Simulation summary

312 MAX phase Ti₃C₂Ge, -3% uniaxial deformation along [11̄00], cell otherwise fixed / GGA-PBEsol / density of electronic states g(E) within roughly 0.4 eV on either side of the Fermi level: 0.304 states/eV per atom / E(ε) − E(0): 14.96 meV atom⁻¹ / uniaxial stress (tension positive): -12.40 GPa
CaSnGe₂ (P4/mmm, No. 123) / PET-OMAD-S (machine-learned potential) / enthalpy of formation: -0.32 eV atom⁻¹
10H-SiC (P3m1, No. 156), -1.2% [0001] uniaxial strain / PET-OMat-S (machine-learned potential) / E(ε) − E(0): 2.515 meV atom⁻¹ / uniaxial stress (tension positive): -6.444 GPa
Ba₂RuTaO₆ (P4/mmm, No. 123), (001)-plane biaxial strain: +3.6% / LDA / density of electronic states g(E) within roughly 0.2 eV on either side of the Fermi level: 0.357 states/eV per atom / spin polarization ratio near the Fermi energy: -27.54 % / largest single-site spin moment (m_max): 0.811 μ_B
MnP-type IrSi (Pnma) / PET-OMAD-S (machine-learned potential) / average volume per atom: 14.0 Å³ per atom; vs observed: volume = 13.99 Å³/atom (diffraction)
Si₃C₂Ge (Imm2, No. 44), -0.8% [100] uniaxial strain / GGA-PBEsol / density of electronic states g(E) within roughly 0.2 eV on either side of the Fermi level: 0.136 states/eV per atom / uniaxial stress (tension positive): -0.593 GPa
GaAl₆PAs₆ (Imm2, No. 44) / PET-MAD-S 1.6 (machine-learned potential) / average volume per atom: 22.6 Å³ per atom
MnFeGe4 (I422), -1% biaxial strain in the (100) plane / PW91 / density of electronic states g(E) within roughly 0.2 eV on either side of the Fermi level: 0.520 states/eV per atom
beta-quartz SiO₂ / r²SCAN / calculated bandgap: 6.14 eV; vs observed: SiO2 (phase not stated): band gap = 9.0 eV (indirect)
Ti₂PdZn (P4/mmm, No. 123), (001)-plane biaxial strain: -2% / GGA-PBEsol (remark: without LO-TO splitting) / highest-frequency Γ mode without LO–TO splitting: 248 cm-1
Mg₃SeTe₂ (P3̄m1, No. 164) / PET-OMat-S (machine-learned potential) / elastic modulus C44: 33.67 GPa
TaVS₅ (I4mm, No. 107), under an applied pressure of 3 GPa / TPSS / density of electronic states g(E) within roughly 0.2 eV on either side of the Fermi level: 0.543 states/eV per atom